First-principles data

Formula	Symmetry	Case	experiment	Functional	Average volume per atom [Å³/atom]
Ba2TiPbO6	Fm-3m	biaxially strained by -1.2% in the (001) plane	-	PBEsol	13.8
PbSrHfSnO6	Pmmm	at 6 GPa	-	PBE	13.6
SiSn	Pmma	-0.75% biaxial strain in the (001) plane	-	PET-MAD-S 1.6 (machine-learned potential)	26.8
In4PAs2Sb	Pm	-	-	MACE-MPA-0 (machine-learned potential)	30.4
Cs2AuGaI6	P4/mmm	-	-	r2SCAN	39.6
Ga3PO7	R3m	+2% biaxial strain in the (0001) plane	unstrained Ga3PO7 (R3m): volume = 11.06 Å³/atom (293 K, diffraction)	PET-OMAD-S (machine-learned potential)	11.4
4H-Ge	P63/mmc	at 6 GPa	Ge (Fd-3m) at ambient pressure: volume = 22.63 Å³/atom (diffraction)	PBE	22.0
CuCrO2 (cuprous chromite)	C2/m	biaxially strained by +0.5% in the (001) plane	unstrained CuCrO2 (R-3m): volume = 10.91 Å³/atom (diffraction)	PBEsol	10.6
Ni2Cu5	C2/m	biaxially strained by +2.4% in the (001) plane	-	EAM (force field)	11.9
ordered Ta0.5Nb0.5O2	Pmmm	uniaxially strained by +2.4% along [010]	-	PBEsol	11.8
Li2CrO4 (lithium chromate)	Cmcm	-	Li2CrO4 (R-3): volume = 12.68 Å³/atom (diffraction)	PET-OMAD-S (machine-learned potential)	10.6
InAlAsSb	Pmm2	-	-	vdW-DF-cx	29.1
La3FeAl2O9	P4/mmm	biaxially strained by -2.4% in the (001) plane	-	PET-OMat-S (machine-learned potential)	10.9
TiNbO4	P-4m2	under 1.5 GPa	-	PBEsol	10.0
Bi (bismuth)	Fm-3m	-	Bi (R-3m): volume = 35.38 Å³/atom (diffraction)	r2SCAN	31.3
PbSnSSe	R3m	biaxially strained by -0.8% in the (0001) plane	-	LDA	25.5
LaAsO4 (lanthanum arsenate)	I41/amd	under 8 GPa	-	PBE+D3(BJ)	14.4
HgZnSTe	P3m1	biaxially strained by +1.5% in the (0001) plane	-	PET-OMat-S (machine-learned potential)	28.8
Pt5NiGe3Si	Amm2	uniaxially strained by -2% along [100]	-	PBEsol	15.2
In3Ga5Te3Se5	P3m1	biaxially strained by +3% in the (0001) plane	-	PET-OMat-S+D3(BJ) (machine-learned potential)	29.3
GeSi2C3	Cm	-	-	PET-OMat-S (machine-learned potential)	13.3
CoGa3	P42/mnm	-	volume = 15.60 Å³/atom (diffraction)	PBE	15.9
LaCrTeO6	P-31c	uniaxially strained by +1.5% along [11-20]	-	MACE-MPA-0 (machine-learned potential)	13.8
vacancy-ordered double perovskite cesium hexachloroplumbate(IV)	-	-	volume = 31.38 Å³/atom (diffraction)	PBE	35.3